Calculated properties

Formula & Space group & Case & Functional & Remark & Result & measured \\
\hline
Hg6S2Te3Se & Cm & - & Stillinger-Weber (force field) & - & V/N 30 Å3/atom & - \\
MgZn4O5 & I4/mmm & - & AM05+U & - & calculated Eg^dir 2.579 eV & Zn0.8Mg0.2O (alloy, Fm-3m): smallest direct gap 4.73 eV (film, abstract says band gap) \\
B4P3N & Imm2 & - & rVV10 & without LO-TO splitting & top zone-centre optical mode 1127 cm⁻¹ & - \\
SrMg2SbBi & P3m1 & - & DFT-PBEsol & doubtful & static εr 17 & - \\
Ti2AuNiAl2 & P-6m2 & - & DFT-PBEsol & without LO-TO splitting & top zone-centre optical mode 360 cm⁻¹ & - \\
Mg2Zn3Se2Te3 & R3m & - & MGGAC & - & electron effective mass m* 0.26 m_e & - \\
Al4PN3 & P-43m & - & LAK & - & heat of formation -1.1 eV atom⁻¹ & - \\
Sr2RuGa & R3m & +0.75% (0001) biaxial strain & DFT-r2SCAN & - & lowest q = 0 optical phonon frequency ν_opt (minus sign if imaginary) 71.48 cm⁻¹ & - \\
HfZn3 & Pm-3m & - & DFT (LDA) & - & average DOS within approximately ±0.2 eV of the Fermi level 0.620 states/eV per atom; avg. Fermi velocity vF 4.688 10⁵ m/s & - \\
BaCa2S3 & Immm & - & DFT (LDA) & doubtful: it includes the strain energy of another functional's geometry & heat of formation -2.3 eV atom⁻¹ & - \\
Ruddlesden-Popper Ba2ZrO4 & I4/mmm & -3% biaxial strain in the (001) plane & DFT-PBEsol & - & static εr 32 & - \\
Al2Co3RhNi2 & Fmmm & - & DFT-PBEsol & - & crystallographic density Dx 8.142 g/cm³; ⟨dNN⟩ 2.501 angstrom; unit-cell edge length a 6.904 angstrom; cell parameter along the b axis 7.241 angstrom; cell parameter along the c axis 7.361 angstrom; mean Co–neighbor distance (12 nearest neighbors) 2.535 angstrom & - \\
HfZrS2Te2 & P-3m1 & - & r²SCAN+rVV10 & - & V/N 26 Å3/atom & - \\
RbLaS2 & R-3m & - & DFT-PBEsol & - & lowest q = 0 optical phonon frequency ν_opt (minus sign if imaginary) 68.84 cm⁻¹; average lattice thermal conductivity at 300 K 3.048 W/m·K; κ_lat ⊥ c at 300 K 3.636 W/m·K; c-axis lattice thermal conductivity at 300 K 1.871 W/m·K; average κL at 300 K (isotopically pure) 3.064 W/m·K & - \\
Rb2ZrCl2Br4 & C2/m & - & DFT-PBEsol & doubtful & electron effective mass m* 1.80 m_e & - \\
Mg2SnGeP4 & I-4 & - & DFT-PBEsol & - & mean clamped-ion dielectric constant 9.621; orientationally averaged refractive index in the long-wavelength limit 3.102 & - \\
Pd2AlSn3 & Pn-3m & - & MS2 & doubtful & average DOS within approximately ±0.4 eV of the Fermi level 0.383 states/eV per atom & - \\
Ca3ZnAl3Ge2 & P-62m & - & PET-OMat-S (machine-learned potential) & without LO-TO splitting & top zone-centre optical mode 283 cm⁻¹ & - \\
Hf2GaN & R3m & at 2.5 GPa & DFT-PBEsol & - & average DOS within approximately ±0.2 eV of the Fermi level 0.333 states/eV per atom; avg. Fermi velocity vF 5.247 10⁵ m/s; free-carrier plasma energy averaged over all directions 4.246 eV; in-plane Drude plasma frequency 4.657 eV; unscreened plasma frequency along c 3.275 eV; direction-averaged ρλ 15.91 10⁻¹⁶ Ω m² & - \\
RuCo8 & I4/mmm & - & MACE-MPA-0 (machine-learned potential) & - & G_Hill 106.3 GPa; Young's modulus (Voigt–Reuss–Hill average) 271.2 GPa; second-order elastic constant C11 366.6 GPa; second-order elastic constant C12 84.30 GPa; second-order elastic constant C13 153.9 GPa; second-order elastic constant C33 295.1 GPa & - \\
Zr2CoNi & P21/m & at 8 GPa & PET-OMAD-S (machine-learned potential) & - & V/N 15 Å3/atom & - \\
HfSn2S4Se2 & Cm & - & r²SCAN+D3(BJ) & - & V/N 24 Å3/atom & - \\
Fr2LuAgBr6 & Fm-3m & -0.75% [110] uniaxial strain & DFT-r2SCAN & without LO-TO splitting & top zone-centre optical mode 184 cm⁻¹ & - \\
TiIrPtCo & Pmmm & - & DFT-PBEsol & - & V/N 13 Å3/atom & - \\